First-principles data

## Sr2CaMoO6 (Fm-3m), at 6 GPa
PBE results
calculated band gap: 2.13 eV
measured: Sr2CaMoO6 (P21/c) at ambient pressure: optical gap = 2.7 eV (at room temperature, from the onset of optical absorption)

## ordered In0.75Ga0.25Sb0.25As0.75 (Pmm2), +2% biaxial strain in the (001) plane
PBEsol results
volume per atom: 28.8 Å³/atom